{"compound": "lead scandium tantalum oxide", "space_group": "Amm2, no. 38", "method": "MACE-MPA-0 (machine-learned potential)", "compression modulus [GPa]": 104}
{"compound": "BaGeSi3O9", "space_group": "P-6c2, no. 188", "method": "rigid-ion Morse (force field)", "atomic volume [Å³/atom]": 13.4}
{"compound": "Li2AgCl3", "space_group": "Immm, no. 71", "system": "+0.8% isotropic strain within the (100) plane", "method": "DFT-PBE", "direction-averaged hole mass m_h (harmonic mean) [m0]": 1.348}
{"compound": "Ag3Zn3Sn2", "space_group": "Pmm2, no. 25", "method": "PET-MAD-S 1.6 (machine-learned potential)", "remark": "doubtful: it relaxed to a cell whose proportions differ from the given one's by over 8%", "lowest ω_opt(Γ) (< 0 if imaginary) [cm^-1]": 25.51}
{"compound": "orthorhombic tridymite (SiO2)", "space_group": "C2221", "method": "PET-MAD-S 1.6 (machine-learned potential)", "atomic volume [Å³/atom]": 14.8, "expt.": "volume = 15.08 Å³/atom (diffraction)"}
{"compound": "wurtzite Si0.5Ge0.5", "method": "DFT-PBEsol", "compression modulus [GPa]": 81}
{"compound": "NaAgO", "space_group": "I4/mmm, no. 139", "method": "DFT-PBE", "electron band mass [m0]": 0.54}
{"compound": "LiNbO3-type lithium metatantalate", "system": "-1.2% isotropic strain within the (11-20) plane", "method": "HSE06@PBE", "computed min. direct gap [eV]": 5.735, "expt.": "unstrained LiTaO3 (R3c): smallest direct gap = 4.9 eV (298 K)"}
{"compound": "fluorite TiO2", "space_group": "Fm-3m", "method": "Buckingham (force field)", "compression modulus [GPa]": 269, "expt.": "TiO2 (phase not stated): bulk modulus = 214 GPa (adiabatic)"}
{"compound": "MnFe6Pt", "space_group": "P4/mmm, no. 123", "system": "-0.5% [110] uniaxial strain", "method": "DFT-PBEsol", "atomic volume [Å³/atom]": 11.7}
{"compound": "perovskite barium zirconium trisulfide", "method": "DFT-PBEsol", "electron band mass [m0]": 0.26}
{"compound": "La3Se4Br", "space_group": "C2/m, no. 12", "method": "DFT-PBEsol", "atomic volume [Å³/atom]": 30.6}